First-principles data

formula	symmetry	system	expt.	functional	remark	result
Mo4SSe6Te	Pm	+3% uniaxial strain along [010]	-	GFN1-xTB (tight binding)	doubtful: it relaxed to a cell whose proportions differ from the given one's by over 8%	V/N 20.2 Å³/atom
ScBiO3	R3c	-	-	revPBE	-	calculated minimum direct band gap 3.298 eV
ordered ZnS$_{0.5}$Se$_{0.5}$	P3m1	-	-	AM05	-	average electron effective mass 0.14 m₀
In3GaSe2S2	P3m1	-1.5% biaxial strain in the (0001) plane	-	PBE+D3(BJ)	-	out-of-plane strain normal to (0001) 0.904 %
BiSbS3	R3m	-	-	LDA	-	V/N 23.6 Å³/atom
holmium orthochromite	Pnma	-	-	PBE+U	-	ΔE$_f$ -3.23 eV atom⁻¹
h-MgO	P63/mmc	-	-	PBE	-	relative energy (rocksalt phase = 0) 35.78 meV per atom
Sr2TiNbO6	P4/mmm	+0.5% uniaxial strain along [100]	-	PET-MAD-S 1.6 (machine-learned potential)	-	strain energy 0.298 meV per atom; applied uniaxial stress (σ > 0 for tension) 1.513 GPa
GeN$_2$OSi	P2$_1$	(100) in-plane biaxial strain of +1%	-	PBEsol	-	average electron effective mass 0.42 m₀
α-caesium chloride	-	(111) in-plane biaxial strain of +0.75%	unstrained CsCl (Pm-3m): volume = 35.04 Å³/atom (diffraction)	PBE	-	V/N 37.3 Å³/atom
ordered Mg$_{0.25}$Hg$_{0.75}$Te	Pm	-	-	MACE-MPA-0 (machine-learned potential)	-	ΔE$_f$ -0.36 eV atom⁻¹
LiAuRe2O8	I-4	-	-	HSE06@PBE	-	calculated bandgap 2.46 eV
NbTiSi4	C2/m	+0.75% biaxial strain in the (001) plane	-	r²SCAN	-	distance from Si to its farthest first-shell neighbor 2.867 Å; out-of-plane strain normal to (001) -0.464 %
MgSeTeZn	P3m1	-	-	RPBE	-	V/N 29.7 Å³/atom
As$_3$Sb	Pm	-1.6% axial strain in the [001] direction	-	PBEsol	-	V/N 23.0 Å³/atom
B$_2$HgO$_6$Sr$_2$	R$\bar{3}$m	(0001) in-plane biaxial strain of -3%	-	r²SCAN	-	average electron effective mass 0.38 m₀
W3MoS8	P-6m2	-1.5% biaxial strain in the (0001) plane	-	PET-MAD-S 1.6+D3(BJ) (machine-learned potential)	-	V/N 17.5 Å³/atom
C15 Fe$_2$Lu	Fd$\bar{3}$m	AFM, alternating (001) planes	Fe2Lu (Fd-3m): saturation moment per atom = 0.99 μB (4.2 K, saturation magnetization)	PBE	-	net magnetization 0.00 μB/atom
N$_2$P$_2$Pb$_3$	Pm	-	-	r²SCAN	-	mean density of states in a window of roughly ±0.4 eV centred on E$_F$ 0.240 states/eV per atom
La$_3$Sn	Pm$\bar{3}$m	-	-	r²SCAN+D3(BJ)	-	ΔE$_f$ -0.58 eV atom⁻¹
Ge3C	P3m1	-	-	PBE+D3(BJ)	-	elastic stiffness constant C$_{33}$ 227.3 GPa; elastic stiffness constant C$_{44}$ 51.65 GPa
Al$_5$PtTi$_2$	P2	-	-	r²SCAN	-	V/N 15.6 Å³/atom
Ti2CN	P4/mmm	at 8 GPa	-	PBEsol	-	lattice parameter a 2.976 Å; length of lattice vector c 4.213 Å; calculated density 5.418 g/cm^3; average distance from each atom to its closest neighbor 2.104 Å
B$_6$N$_5$Sb	Cm	-	-	PBEsol	-	mean density of states in a window of roughly ±0.4 eV centred on E$_F$ 0.152 states/eV per atom